First-principles data

| Compound | Symmetry | Case | Theory | Remark | Result | expt. |
|---|---|---|---|---|---|---|
| karrooite (magnesium dititanate) | Cmcm | (100) plane strained biaxially by +2% | DFT (PBEsol) | doubtful | CBM effective mass 1.88 mₑ | - |
| Ga2SeTe2 | - | sheet, on the lattice of Sb2SeTe2 | DFT (PBEsol) | doubtful | electronic DOS in a window of about ±0.2 eV centered on the Fermi energy 0.650 states/eV per atom | - |
| monoclinic TiTa2NbC4 | C2/m | uniaxially strained by +2% along [100], zero transverse strain | DFT (r2SCAN) | - | mean nearest-neighbour (NN) spacing 2.211 Å; d_min(C–first shell) 2.199 Å; maximum distance from C to its first-shell neighbors 2.256 Å | - |
| Ge3ZrHf2O9 | P4/mmm | - | DFT (PBE) | doubtful: it includes the strain energy of another functional's geometry | heat of formation -2.2 eV atom⁻¹ | - |
| rhombohedral MgCdZn2O4 | R3m | (0001) plane strained biaxially by +0.75% | DFT (PBE) | - | orientationally averaged effective hole mass (harmonic average) 0.580 mₑ; energy relative to the unstrained structure 0.789 meV/atom; mean in-plane stress (negative in compression) 1.412 GPa | - |
| sphalerite (zinc sulfide) | - | (111) in-plane biaxial strain of +1%, no out-of-plane cell relaxation | DFT (PBEsol) | - | energy relative to the unstrained structure 2.106 meV/atom; mean in-plane stress (negative in compression) 1.732 GPa | - |
| tetragonal NbP (niobium phosphide) | I4_1md | (110) plane strained biaxially by +1.5% | DFT (PBEsol) | without LO-TO splitting | highest-frequency Γ mode without LO–TO splitting 382 cm^-1 | unstrained NbP (I41md): highest zone-centre phonon 391 cm⁻¹ (single crystal, Raman at room temperature) |
| orthorhombic ZnMnTe2 | Pmmm | (010) plane strained biaxially by +0.75% | optB88-vdW | - | volume per atom 24 Å3/atom | - |
| wurtzite SiGe | - | +1.2% uniaxial strain parallel to [11-20] | DFT-LDA | - | volume per atom 21 Å3/atom | - |
| Zr2TiSiO8 | Cmmm | -3% uniaxial strain along [100] | MACE-MPA-0 (machine-learned potential) | - | volume per atom 11 Å3/atom | - |
| trigonal In5GaP6 | P31m | - | DFT (r2SCAN) | - | volume per atom 25 Å3/atom | - |
| trigonal TiSi2TaC4 | P3m1 | (11-20) plane strained biaxially by -1.6% | DFT (PBE) | - | volume per atom 12 Å3/atom | - |
| tetragonal PbSi2N4 | I-42d | - | MACE-MPA-0 (machine-learned potential) | - | c44 82.17 GPa; Poisson's ratio (Voigt–Reuss–Hill average) 0.327; isotropic aggregate VP 5.879 km/s; transverse wave speed cT in a polycrystalline solid 2.981 km/s; elastic Debye temperature θD 432.6 K | - |
| orthorhombic LiFeNbO4 | Imma | - | MACE-MPA-0 (machine-learned potential) | - | volume per atom 12 Å3/atom | - |
| monoclinic CaFe3V4O12 | C2/m | - | PBE+U | - | maximum local spin moment 3.730 μ_B | - |
| monoclinic Ta3Co8Al | C2/m | at p = 1.5 GPa | PW91 | - | electronic DOS in a window of about ±0.4 eV centered on the Fermi energy 0.681 states/eV per atom | - |
| hexagonal NaCdP | P6_3mc | - | DFT-LDA | - | ρ 3.859 g/cc; mean nearest-neighbour (NN) spacing 2.593 Å; a-axis length 4.267 Å; lattice parameter c 9.081 Å; average Cd-site bond length (3 nearest neighbors) 2.480 Å | - |
| CsGaS2-mC16 | - | (001) plane strained biaxially by +1.2% | RPBE | - | energy relative to the unstrained structure 0.524 meV/atom; mean in-plane stress (negative in compression) 0.183 GPa | - |
| Sr6Mn2Mo3O18 | P1 | - | PBE+U | - | total magnetic moment per atom 0.3 μ_B/atom | - |
| HfNb2TiO8 | Cmm2 | - | MACE-MPA-0 (machine-learned potential) | - | heat of formation -3.0 eV atom⁻¹ | - |
| trigonal ScLuO3 | P3m1 | (0001) plane strained biaxially by +2.4% | DFT-LDA | - | theoretical bandgap 3.5 eV | - |
| Pb3Ti2SnO9 | P4mm | +0.75% biaxial strain in the (001) plane | DFT (PBEsol) | - | volume per atom 13 Å3/atom | - |
| tetragonal Al3Sb2P | I-4m2 | - | DFT (PBE) | - | bulk modulus K 58 GPa | - |
| tetragonal Hf3SnO8 | P4/mmm | - | DFT (PBE) | - | volume per atom 11 Å3/atom | - |